Calculated properties

According to DFT (PBE), ClIn₂P [R3̄m] has an average volume per atom of 25.7 Å³/atom.

According to DFT (PBEsol), Co₃RuSi₈ [C2/m] (under 4.5 GPa pressure) has an average volume per atom of 12.9 Å³/atom.

At the PW91 level, Ge₂O₆ScTa [Fm3̄m] (under 12 GPa pressure) shows an average volume per atom of 12.2 Å³/atom.

At the DFT (PBEsol) level, TaW₆ [C2/m] (biaxial ε_∥ = -2.4%, (001) plane) shows an average volume per atom of 15.5 Å³/atom.

According to AM05, O₄TaTi [P4̄2₁m] (biaxial ε_∥ = -1.5%, (001) plane) has an average volume per atom of 11.0 Å³/atom.

According to SevenNet-0 (machine-learned potential), CdMg₂Se₄Zn [P4/mmm] (biaxial ε_∥ = -0.75%, (110) plane) has an average volume per atom of 21.3 Å³/atom.

At the DFT (r2SCAN) level, AlNi₄Ti [F4̄3m] shows an average volume per atom of 11.9 Å³/atom.

According to DFT (LDA), spinel CoO₄Rh₂ has an average volume per atom of 10.4 Å³/atom.

At the PBE+U level, Cl₄Gd₂S [C2/c] shows an average volume per atom of 24.4 Å³/atom.

At the DFT (PBEsol) level, O₁₂SW₃ [P4mm] (under 4 GPa pressure) shows an average volume per atom of 12.7 Å³/atom.

According to PET-OMAD-S (machine-learned potential), HfTi3Si3Ge [Pm] (+1% uniaxial strain along [001]) has an average volume per atom of 15.4 Å³/atom.

At the DFT (r2SCAN) level, Ge₂Si₄W₃ [Cm] shows an average volume per atom of 14.0 Å³/atom.

According to DFT (r2SCAN), Al₅CuNi₃Ru [P4mm] has an average volume per atom of 12.3 Å³/atom.

According to rigid-ion Morse (force field), Co₅MgO₆ [Cm] has an average volume per atom of 12.0 Å³/atom.

At the DFT (PBE) level, bcc Fe shows an average volume per atom of 11.4 Å³/atom. Experiment gives it a volume of 11.84 Å³/atom (diffraction).

According to GFN1-xTB (tight binding), SiC [Cm] has an average volume per atom of 11.2 Å³/atom. Experimentally, SiC (R3m) has a volume of 10.36 Å³/atom (diffraction).

At the PET-OMat-S+D3(BJ) (machine-learned potential) level, GaK₂Li₃O₄ [P2₁/c] shows an average volume per atom of 12.2 Å³/atom.

According to DFT (PBEsol), O₂SeY₂ [I4/mmm] (under 6 GPa pressure) has an average volume per atom of 16.2 Å³/atom.

At the DFT (LDA) level, NbSb₂Ta [Imm2] shows an average volume per atom of 20.4 Å³/atom.

At the DFT (r2SCAN) level, Ge₉Sn [Imm2] (biaxial ε_∥ = -1%, (100) plane) shows an average volume per atom of 23.6 Å³/atom.

At the PET-MAD-S 1.6 (machine-learned potential) level, CsPbBrCl2 [P4/mmm] (+2.25% uniaxial strain along [001]) shows an average volume per atom of 39.0 Å³/atom.

According to PET-OMat-S (machine-learned potential), NbW2C2N [P3m1] (+3% biaxial strain in the (0001) plane) has an average volume per atom of 11.3 Å³/atom.

According to rSCAN, ITl [Fm3̄m] has an average volume per atom of 43.6 Å³/atom. Measurements on ITl (Pm-3m) find a volume of 36.99 Å³/atom (diffraction).

At the DFT (PBE) level, CdMgS₄Zn₂ [P3m1] ([0001] axis strained uniaxially by -3%) shows an average volume per atom of 22.0 Å³/atom.